## monoclinic ordered MgZnSn<sub>0.5</sub>Ge<sub>0.5</sub>O<sub>4</sub> (space group C2/m)
WC results
formation energy: -2.01 eV/atom

## VMnZn (space group I4mm)
HSE06 results
elastic Debye temperature: 534.9 K

## hexagonal YTaN<sub>2</sub> (space group P6<sub>3</sub>/mmc), lattice parameters set to ScTaN<sub>2</sub> values
PBEsol results
remark: doubtful
resistivity from phonons at 300 K (in the basal plane): 20.61 μΩ cm
resistivity from phonons at 300 K (along c): 18.30 μΩ cm
electron-phonon coupling constant λ: 0.052
electrons' mean free path at 300 K: 68.31 nm

## tetragonal ordered W<sub>0.5</sub>Mo<sub>0.5</sub>Ru (space group P4/mmm)
SOGGA results
remark: without LO-TO splitting
highest zone-center phonon: 226 cm-1

## trigonal Si<sub>3</sub>C (space group P-3m1)
r²SCAN results
lowest optical phonon at the zone centre (negative if imaginary): 100.9 cm⁻¹

## monoclinic VWCN (space group Pm), lattice parameters set to TaWCN values
HSE06 results
calculated band gap: 0.00 eV

## ordered TiI₀.₅Cl₀.₅Br₂ (space group Pm, no. 6)
HSE06+D3(BJ) results
calculated smallest direct gap: 1.570 eV

## hexagonal CdTe, ε<sub>biax</sub> = -0.75% in the (11-20) plane
r²SCAN results
volume: 35.0 Å³/atom
observed: unstrained CdTe (F-43m): volume = 34.01 Å³/atom (diffraction)

## 10H-SiC (space group P3m1), uniaxial [0001] strain of +0.5%
r²SCAN results
mean transverse strain: -0.039 %

## orthorhombic ordered Ga<sub>0.75</sub>Al<sub>0.25</sub>Sb (space group Pmm2)
r²SCAN results
formation energy: -0.24 eV/atom

## hexagonal Ti<sub>6</sub>AlSi (space group P-6m2)
OFR2 results
density of states within about 0.2 eV of the Fermi level: 0.715 states/eV per atom

## Mg2PbSnSe4 (space group Pmm2)
MACE-MPA-0 (machine-learned potential) results
formation energy: -0.82 eV/atom